DFT results

CsSrCl3 (Cmcm), (110) surface, 16.5 Å film by PBE+D3 (remark: doubtful: it includes the strain energy of another functional's geometry) => surface energy σ 0.40 J m⁻²
Hf3InN4 (Pm-3m), C substituting for N (next to 6 Hf), 1 in 16 by r2SCAN meta-GGA => DOS within ~0.4 eV of E_F 0.246 states/eV per atom
Ti2TaNbO8 (C222) by MACE-MPA-0 (machine-learned potential) => max. Γ phonon freq. (computed cell) 655.3 cm^-1
Mn₂VPO₇ (Cm, #8) by PBEsol+U (remark: doubtful: it includes the strain energy of another functional's geometry) => excess enthalpy over a mechanical mixture of C2/m Mn₂V₂O₇ and C2/m Mn₂P₂O₇ -12.21 meV/atom
alpha-gallia by DFT-LDA => orientationally averaged effective hole mass (harmonic average) 1.391 m₀
WMo (Cmmm) by DFT (PBEsol) => unit cell dimension a 3.141 Å, b lattice parameter 4.449 Å, c lattice constant 4.450 Å, ρ_calc 14.94 g cm⁻³, mean NN distance 2.723 Å, smallest interatomic separation 2.723 Å
GaAlN₂ (Pmc2₁, #26), Fe on the Ga site (Fe_Ga), 1 of 8 replaced by RPBE => total spin magnetic moment of the cell 5 μ_B, highest spin moment of any atom 3.897 μ_B
wurtzite CuCl (P63mc) by PET-OMAD-S (machine-learned potential) => E_f -0.41 eV/atom; vs measured: CuCl (F-43m): formation enthalpy = -0.711 eV/atom
HfTiN (Cmmm) by DFT (PBEsol) => DOS within ~0.2 eV of E_F 0.452 states/eV per atom, VRH shear modulus G 120.7 GPa, E_VRH 304.6 GPa
In₅NP₂As₂ (112̄0) (R3m, #160), slab thickness = 8.3 Å by RPBE => EA 4.08 eV
elemental antimony (Sb), (112̄0) slab, thickness ≈ 9 Å, Bi substituted for the outermost Sb by DFT (PBE) => E_vac − E_F 3.85 eV
InSe (Pnnm), (001) surface, 12.4 Å film by DFT (PBEsol) => surface energy σ 0.42 J m⁻²
Sc₄InN₅ (110) (I4/mmm, #139), slab thickness = 4.5 Å by r2SCAN meta-GGA => surface energy σ 1.23 J m⁻²
2H-WTe2 (P63/mmc), sheet, 1 layer by LDA (VWN) => theoretical bandgap 1.12 eV; vs measured: WTe2 (1T' monolayer, Pmn21): band gap = 0.06 eV (monolayer, film, ARPES)
LiPtAl₂ (Fm3̄m, #225), neutral antisite Al on the Pt sublattice (Al_Pt), 32 atoms per supercell by r2SCAN meta-GGA => DOS within ~0.4 eV of E_F 0.179 states/eV per atom
D03 Fe₃Ni, neutral Fe monovacancy (V_Fe) (next to 4 Fe and 4 Ni), 32 atoms per supercell by rSCAN => DOS within ~0.4 eV of E_F 0.631 states/eV per atom, spin polarisation in the vicinity of the Fermi level -58.12 %, total spin magnetic moment of the cell 70.43 μ_B, highest spin moment of any atom 2.955 μ_B
YSc₃HfZrO₁₀ (Cm, #8) by DFT (PBE) => electron band mass 2.78 m₀
NaCl-type lutetium monobismuthide (001), slab thickness = 9.3 Å by revPBE => E_vac − E_F 3.48 eV
AlInSb2 (P4/mmm) by DFT (PBE) (remark: doubtful: it includes the strain energy of another functional's geometry) => excess enthalpy over a mechanical mixture of Fm3̄m InSb and Fm3̄m AlSb 35.65 meV/atom
TiCo₂Be (110) (Fm3̄m, #225), slab thickness = 7.9 Å by DFT (PBEsol) => E_vac − E_F 4.57 eV
In3Al3P2As4 (C222) by MACE-MPA-0 (machine-learned potential) => E_f -0.37 eV/atom
SnSSe, freestanding sheet by DFT (PBEsol) (remark: doubtful) => EA 5.09 eV
Co2NiSi6 (Immm), (110) surface, 6.1 Å film by DFT-LDA => DOS within ~0.2 eV of E_F 0.310 states/eV per atom
LaCuOSe (P4/nmm), (100) surface, 6.0 Å film by r2SCAN meta-GGA => EA 2.11 eV
BiSbSTe2 (Cm) by r2SCAN meta-GGA => mean separation ⟨d⟩ between sulfur and its 3 closest neighbors 2.810 Å
SnGe (P3m1, #156), neutral Sn monovacancy (V_Sn) (next to 4 Ge), 32 atoms per supercell by DFT (PBE) => DOS within ~0.4 eV of E_F 0.285 states/eV per atom
Pd (Fm-3m), (111) surface, 18.2 Å film by revPBE => E_vac − E_F 4.89 eV; vs measured: work function = 5.44 eV ((111) face)
RbAlO2 (Pna21) by DFT (PBEsol) (remark: doubtful: it includes the strain energy of another functional's geometry) => E_f -2.58 eV/atom
CaIn₂ (112̄0) (P6₃/mmc, #194), slab thickness = 4.9 Å by r2SCAN meta-GGA => E_vac − E_F 3.75 eV
HfZr₂N₃ (I4/mmm, #139) by PET-OMAD-S (machine-learned potential) => E_f -1.97 eV/atom
TiSSe, neutral antisite Se on the S sublattice (Se_S) in a sheet, 36-atom supercell, referenced to the pure elements by DFT (PBEsol) (remark: doubtful) => formation energy 0.40 eV
WSSe, Cr substituting for W in a sheet, 14.3% Cr by DFT (PBE) (remark: doubtful) => EA 3.57 eV